First-principles data

When ZnWO4 (P2/c) is measured, the formation enthalpy is -293 kcal/mol (298 K). We ran HSE06 on ZnWO4 (I41/a) and found that its ΔH$_{f}$ is -1.83 eV atom⁻¹. We ran RPA@r²SCAN on TiAlB$_{4}$ (P6/mmm, no. 191) (1/1 SL) and found that its ΔH$_{f}$ is -0.50 eV atom⁻¹. We ran LDA on ZnHgSe$_{2}$ (Cm, no. 8) and found that its ΔH$_{f}$ is -0.42 eV atom⁻¹. When Hf$_{3}$ZrC$_{4}$ (Pmmm, no. 47) is calculated with PBEsol, the ΔH$_{f}$ is -1.01 eV atom⁻¹. We ran MS2 on CaAuZn$_{2}$Ge (I4mm, no. 107) (remark: doubtful: it includes the strain energy of another functional's geometry) and found that its ΔH$_{f}$ is -0.45 eV atom⁻¹. When Mg$_{2}$GeS$_{4}$ (Fd-3m, no. 227) is calculated with r2SCAN, the ΔH$_{f}$ is -1.08 eV atom⁻¹. When L21 HfPd$_{2}$Sn is calculated with r²SCAN-L, the ΔH$_{f}$ is -0.64 eV atom⁻¹. When VIrRh (P6$_{3}$/mmc, no. 194) is calculated with r2SCAN, the ΔH$_{f}$ is -0.44 eV atom⁻¹. When ZnSnS$_{3}$ (R-3, no. 148) is calculated with LDA, the ΔH$_{f}$ is -0.56 eV atom⁻¹. When TaPt (P4/nmm, no. 129) is calculated with HSE06, the ΔH$_{f}$ is -0.78 eV atom⁻¹. We ran rev-vdW-DF2 on CsSnTe$_{2}$S (P1, no. 1) (remark: doubtful: it includes the strain energy of another functional's geometry) and found that its ΔH$_{f}$ is -0.59 eV atom⁻¹. We ran PBEsol on Sr$_{2}$CdSb$_{2}$ (Cmc2$_{1}$, no. 36) and found that its ΔH$_{f}$ is -0.86 eV atom⁻¹. We ran HSE06+D3(BJ) on InSeF (C2/m) and found that its ΔH$_{f}$ is -1.47 eV atom⁻¹. We ran optB88-vdW on V$_{2}$Tl (I4/mmm, no. 139) and found that its ΔH$_{f}$ is 0.28 eV atom⁻¹. When K$_{3}$Na$_{3}$H$_{4}$F$_{2}$ (Cm, no. 8) is calculated with r2SCAN, the ΔH$_{f}$ is -1.12 eV atom⁻¹. When In$_{2}$AlGaS$_{4}$ (C2, no. 5) is calculated with LDA, the ΔH$_{f}$ is -0.68 eV atom⁻¹. We ran optB88-vdW on ZrVB$_{4}$ (Immm, no. 71) (remark: doubtful: it includes the strain energy of another functional's geometry) and found that its ΔH$_{f}$ is -0.76 eV atom⁻¹. When Sr$_{2}$Ag$_{2}$SiGe (P4mm, no. 99) is calculated with LDA, the ΔH$_{f}$ is -0.39 eV atom⁻¹. We ran LDA on HfRhPdAg (Pmmm, no. 47) (remark: doubtful: it includes the strain energy of another functional's geometry) and found that its ΔH$_{f}$ is -0.63 eV atom⁻¹. When Cu2GaPSe4 (I-42m) is calculated with PET-OMat-S (machine-learned potential), the ΔH$_{f}$ is -0.15 eV atom⁻¹. We ran PBEsol on Hf$_{3}$Si$_{5}$C$_{8}$ (P3m1, no. 156) and found that its ΔH$_{f}$ is -0.06 eV atom⁻¹. Experimentally, Pt5Al3 (Pbam) has a formation enthalpy of -704 kJ/mol (quoted from the de Boer and Pretorius compilations). When Pt5Al3 (Cmmm) is calculated with PBEsol, the ΔH$_{f}$ is -0.92 eV atom⁻¹. When Sc$_{2}$NaCuO$_{4}$ (R-3m, no. 166) (1/1 SL) is calculated with SevenNet-l3i5 (machine-learned potential), the ΔH$_{f}$ is -2.50 eV atom⁻¹. We ran LDA on K$_{2}$VMnF$_{6}$ (Fm-3m, no. 225) (remark: doubtful: it includes the strain energy of another functional's geometry) and found that its ΔH$_{f}$ is -2.76 eV atom⁻¹.